Calculated properties

compound & space group & case & theory & remark & result & lab value \\
\hline
NiZnSn$_{2}$ & P-3m1 & pressure: 2.5 GPa & DFT-PBEsol & - & calculated bandgap energy 0.00 eV & - \\
LiTi$_{3}$S$_{6}$ & P-3m1 & with the lattice vectors of LiMo$_{3}$S$_{6}$ & PBE+D3(BJ) & - & average nearest-neighbour interatomic distance 2.389 angstrom; Ti-site bond length averaged over the 6 nearest neighbours 2.388 angstrom & - \\
In$_{3}$GaN$_{4}$ & Pm & - & DFT-PBEsol & - & bulk elastic modulus 145 GPa & - \\
WMoS2Se2 & P-6m2 & - & PBE0 & - & calculated E$_{g}$ (direct) 1.891 eV & WMoS2Se2 (alloy, P63/mmc): optical gap 1.74 eV (nanostructure, UV-Vis absorbance) \\
Al$_{3}$PAs$_{2}$ & P3m1 & - & GFN1-xTB (tight binding) & - & bulk elastic modulus 69 GPa & - \\
TiPtSi & Pnma & with the lattice vectors of ZrPtSi & PET-MAD-S 1.6 (machine-learned potential) & - & bulk elastic modulus 132 GPa & - \\
Zn$_{3}$InGaO$_{6}$ & R3m & - & DFT-PBE & - & electron effective mass 0.19 m_0 & Zn3InGaO6 (R-3m): electron mass 0.2 m_e (Seebeck coefficient against carrier density) \\
WMoS$_{4}$ & - & 2D slab & DFT-r2SCAN & - & ionisation energy 6.02 eV & - \\
α-titanium(II) oxide & - & - & DFT (LDA) & - & d$_{min}$(Ti–any atom) 1.956 angstrom & - \\
GeBiGaSe$_{4}$ & I-4m2 & - & DFT-r2SCAN & - & Fermi-level density of states 0.219 states/eV per atom & - \\
In$_{3}$GaS$_{4}$ & I-42m & - & DFT-PBE & - & ΔH$_{f}$ -0.53 eV atom⁻¹ & - \\
HfZr$_{2}$TiN$_{2}$ & Amm2 & - & optB88-vdW & - & calculated bandgap energy 0.00 eV & - \\
Ta$_{3}$NbC$_{4}$ & Pm-3m & (001)-plane biaxial strain: +2.4% & DFT-PBE & doubtful & strain energy per atom 23.92 meV per atom & - \\
Sn$_{2}$HfTiO$_{6}$ & Fm-3m & - & DFT-PBE & - & calculated bandgap energy 1.82 eV & - \\
Ga$_{2}$AlP$_{3}$ & P3m1 & - & DFT-PBE & without LO-TO splitting & highest-frequency Γ mode without LO–TO splitting 430 1/cm & - \\
TiSiO4 & F-43m & at 1.5 GPa & DFT-PBEsol & - & cell length a 7.856 angstrom; ρ$_{calc}$ 1.917 g/cm^3; average nearest-neighbour interatomic distance 1.644 angstrom; Ti-site bond length averaged over the 4 nearest neighbours 1.786 angstrom & - \\
14H-carborundum & - & (10-10)-plane biaxial strain: -1.5% & Vashishta (force field) & - & strain energy per atom 6.457 meV per atom; average of the two in-plane principal stresses (tension taken as positive) -6.786 GPa & - \\
W2S3Se & Pmm2 & - & PBE+D3(BJ) & - & ρ$_{calc}$ 8.326 g/cm^3; average nearest-neighbour interatomic distance 2.428 angstrom; cell length a 3.185 angstrom; lattice parameter b 12.34 angstrom; unit-cell parameter c 5.512 angstrom & - \\
Pt$_{3}$Ta$_{2}$Se$_{8}$ & Pbam & (001)-plane biaxial strain: -3% & SevenNet-0+D3(BJ) (machine-learned potential) & - & volume per atom 20.3 Å³ per atom & - \\
rock-salt tin antimonide & Fm-3m & uniaxial strain ∥ [111]: +2% & DFT (LDA) & - & volume per atom 27.7 Å³ per atom & unstrained SnSb (Fm-3m): volume 28.79 Å³/atom (diffraction) \\
Ti$_{4}$CN$_{3}$ & Cmmm & uniaxial strain ∥ [001]: +2.4% & DFT (LDA) & - & calculated bandgap energy 0.00 eV & - \\
IrLi$_{3}$N & Pm-3m & - & DFT-PBEsol & - & electronic density of states near the Fermi level (within about 0.2 eV) 0.853 states/eV per atom; spin polarization near the Fermi level -52.51 %; highest spin moment of any atom 0.945 μ_B & - \\
MoNbS$_{4}$ & Cmmm & - & DFT-PBE & - & volume per atom 19.7 Å³ per atom & - \\
PdFe & R-3m & - & DFT-PBE & not the ground state & net spin moment 0.00 Bohr magnetons per atom & PdFe (alloy, Fm-3m): saturation moment per atom 1.685 μB (magnetic induction) \\
CuSbOS & R3m & pressure: 2 GPa & SevenNet-0 (machine-learned potential) & - & volume per atom 17.6 Å³ per atom & - \\
aluminium antimonate & P3$_{1}$21 & with the lattice vectors of AlAsO$_{4}$ & DFT-PBE & - & average nearest-neighbour interatomic distance 1.785 angstrom; Sb-site bond length averaged over the 4 nearest neighbours 1.888 angstrom & - \\
MgZnO2 & R3m & - & MACE-MPA-0 (machine-learned potential) & without LO-TO splitting & highest-frequency Γ mode without LO–TO splitting 516 1/cm & - \\
PbBiFeTiO$_{6}$ & Imm2 & - & DFT-r2SCAN & - & cell length a 5.386 angstrom; lattice parameter b 5.397 angstrom; unit-cell parameter c 9.170 angstrom; ρ$_{calc}$ 7.673 g/cm^3; average nearest-neighbour interatomic distance 1.980 angstrom; minimum first-shell distance around Bi 2.274 angstrom & - \\
rock-salt SnTe & Fm-3m & - & PW91 & - & volume per atom 32.6 Å³ per atom & volume 31.11 Å³/atom (diffraction) \\
titanium(IV) selenide & P-3m1 & with the lattice vectors of HfSe$_{2}$ & LDA (VWN)+SOC & doubtful & electronic density of states near the Fermi level (within about 0.2 eV) 0.305 states/eV per atom & - \\
defect chalcopyrite mercury selenogallate & - & (001)-plane biaxial strain: +1% & DFT-r2SCAN & - & cell length a 5.869 angstrom; unit-cell parameter c 10.72 angstrom; ρ$_{calc}$ 5.898 g/cm^3; average nearest-neighbour interatomic distance 2.463 angstrom; minimum first-shell distance around Ga 2.426 angstrom; maximum first-shell bond length around gallium 2.426 angstrom & unstrained HgGa2Se4 (I-4): density 6.1 g/cm³ (direct experimental density, not x-ray); unstrained HgGa2Se4 (defect chalcopyrite, I-4): a = 5.715, c = 10.78 Å (298 K) \\
HfZn$_{2}$Ge & P4/mmm & - & DFT-PBE & - & electronic density of states near the Fermi level (within about 0.2 eV) 0.389 states/eV per atom; Fermi velocity averaged over the Fermi surface 6.869 10⁵ m/s & - \\